Computed values

When PbBPF10 (P-62m) is calculated with PET-MAD-S 1.6 (machine-learned potential), the volume is 13.6 Å³ per atom.

We ran GGA-PBEsol on KLi4NbO5 (P-1) (+1.5% biaxial strain in the (001) plane) and found that its calculated electronic band gap is 3.98 eV.

When lithium niobium bismuth oxide (Li2NbBiO6) (R3, No. 146) is calculated with HSE06@PBE, the calculated electronic band gap is 1.46 eV.

When barium lanthanum scandium oxide (BaLaScO4) (I4mm, No. 107) is calculated with SevenNet-0+D3(BJ) (machine-learned potential), the E_form is -3.36 eV atom⁻¹.

We ran GGA-PBE on cadmium zinc aluminum oxide (CdZn2Al2O6) (R3m, No. 160) and found that its crystal density is 5.182 g/cc, its average nearest-neighbour interatomic distance is 1.965 Å, its lattice constant a is 3.173 Å, its unit cell dimension c is 43.35 Å and its average distance from the Al site to its first coordination shell is 1.966 Å.

When a nanosheet of InSbSeTe2 is calculated with rSCAN (remark: doubtful), the ionization energy is 4.88 eV.

When a nanosheet of nickel oxide (NiO) (biaxially strained in plane by +1%) is calculated with MS2, the magnetization M is 0.62 μ_B/atom.

When intermetallic AuIn3 (C2/m, No. 12) (biaxially strained by -0.75% in the (001) plane) is calculated with GGA-PBEsol, the volume is 23.4 Å³ per atom.

We ran GGA-PBEsol on ordered HfSi1.5Ge2.5 (I-4m2, No. 119) and found that its crystal density is 5.622 g/cc, its average nearest-neighbour interatomic distance is 2.449 Å, its lattice constant a is 3.958 Å, its unit cell dimension c is 30.33 Å and its average Hf-site bond length (4 nearest neighbors) is 2.629 Å.

When Ag2ClBr (R-3m) is calculated with GFN1-xTB (tight binding), the bulk elastic modulus is 57 GPa.

When ordered In0.5Ga0.5Se (P-6m2, No. 187) (biaxially strained by -1.6% in the (0001) plane) is calculated with r2SCAN+D3(BJ), the directional harmonic mean hole mass ⟨1/mh*⟩⁻¹ is 0.349 m0, the total energy per atom referenced to zero strain is 4.823 meV atom⁻¹ and the mean in-plane stress (negative in compression) is -1.765 GPa.

When α-sodium cobalt oxide is calculated with GW (G₀W₀@PBE), the calculated min. direct gap is 2.006 eV.

In experiments on InNi3 (P63/mmc), the formation enthalpy is -0.122 eV per atom (at 298 K). When intermetallic InNi3 (I4/mmm, No. 139) is calculated with GGA-PBE (remark: doubtful: it includes the strain energy of another functional's geometry), the E_form is -0.04 eV atom⁻¹.

We ran LDA on ordered Al0.75In0.25N (I4/mmm, No. 139) (uniaxially strained by +2.4% along [001], zero transverse strain) and found that its average electron effective mass is 0.33 m0.

We ran GGA-PBE on scandium gallium nitride (Sc5Ga2N7) (R-3m, No. 166) (biaxially strained by +1.5% in the (0001) plane) and found that its directional harmonic mean hole mass ⟨1/mh*⟩⁻¹ is 0.609 m0, its total energy per atom referenced to zero strain is 6.866 meV atom⁻¹ and its mean in-plane stress (negative in compression) is 6.707 GPa.

We ran GGA-PBEsol on titanium niobium oxide (TiNbO4) (Cmmm, No. 65) and found that its density of states N(E) averaged over approximately EF ± 0.2 eV is 0.588 states/eV per atom.

We ran HSE06@PBE on a nanosheet of lead bromide (PbBr2) and found that its electron affinity (EA) is 3.93 eV.

When ordered Cd0.75Zn0.25 (Pm-3m, No. 221) is calculated with PW91, the volume is 21.1 Å³ per atom.

We ran r²SCAN on In3NAsSb (P3m1, No. 156) (biaxially strained by -0.8% in the (0001) plane) and found that its volume is 25.5 Å³ per atom.

We ran GGA-PBEsol on Zr2PbO3 (P-6m2) (at 9 GPa) and found that its density of states N(E) averaged over approximately EF ± 0.2 eV is 0.456 states/eV per atom.

When GeZnO2 (P3m1, No. 156) is calculated with LDA, the calculated min. direct gap is 0.722 eV.

As measured, unstrained BaSnO3 (Pm-3m) has a density of 7.24 g/cm³. As measured, unstrained BaSnO3 (cubic perovskite, Pm-3m) has a = 4.116 Å. We ran GGA-PBEsol on cubic BaSnO3 (Pm-3m) (+2% biaxial strain in the (111) plane) and found that its lattice constant a is 4.163 Å, its crystal density is 7.004 g/cc, its average nearest-neighbour interatomic distance is 2.248 Å, its shortest center-to-vertex distance in the Sn coordination polyhedron is 2.081 Å, its longest Sn–X distance (X = first-shell neighbor) is 2.081 Å and its εzz (z normal to the (111) plane) is -1.162 %.

We ran GGA-PBE on ordered Zn0.5Cd0.5WO4 (P2, No. 3) (uniaxially strained by +1.6% along [100], zero transverse strain) (remark: doubtful) and found that its average electron effective mass is 1.66 m0.

We ran r2SCANh on Al2GaB2N5 (R3m, No. 160) (using the InAl2B2N5 cell parameters) and found that its calculated min. direct gap is 4.156 eV.

When scandium gallium aluminum oxide (ScGaAl2O6) (R3, No. 146) is calculated with MACE-MPA-0 (machine-learned potential) (remark: without LO-TO splitting), the highest-frequency Γ mode without LO–TO splitting is 684 cm^-1.

As measured, CoNi (Fm-3m) has an ordered moment of 1.8 μB (for Co, neutron diffraction). We ran LDA on intermetallic CoNi (R-3m, No. 166) and found that its density of states N(E) averaged over approximately EF ± 0.4 eV is 1.182 states/eV per atom, its spin polarization ratio near the Fermi energy is -66.66 % and its maximum site-projected spin moment is 1.650 μ_B.

When B2NP (Pmm2, No. 25) is calculated with PBE+D3(BJ), the longest B–X distance (X = first-shell neighbor) is 1.551 Å.

When intermetallic PdNi5 (P-6m2, No. 187) is calculated with GGA-PBE, the E_form is 0.08 eV atom⁻¹.

We ran GGA-PBEsol on SiSn (R3m) (-1.5% biaxial strain in the (0001) plane, other dimensions held) and found that its density of states N(E) averaged over approximately EF ± 0.2 eV is 0.148 states/eV per atom and its mean in-plane stress (negative in compression) is -2.209 GPa.

When La2ScIn9 (P-3m1) is calculated with GGA-PBEsol, the density of states N(E) averaged over approximately EF ± 0.4 eV is 0.478 states/eV per atom.

We ran MACE-MPA-0 (machine-learned potential) on CrBa2Si2O8 (P4bm, No. 100) and found that its second-order elastic constant C44 is 20.54 GPa, its VRH Poisson's ratio is 0.317, its speed of sound (longitudinal, polycrystalline) is 5.405 km s⁻¹, its speed of sound (shear waves, polycrystal) is 2.795 km s⁻¹ and its Debye temperature from elastic wave velocities is 377.4 K.

As measured, unstrained BaTiO3 (Pm-3m) has a band gap of 3.41 eV (thermal gap from high-temperature equilibrium conductivity (above 600 C), conductivity minimum vs PO2). When cubic barium titanate (biaxially strained by -3% in the (110) plane) is calculated with GGA-PBE, the calculated electronic band gap is 1.75 eV.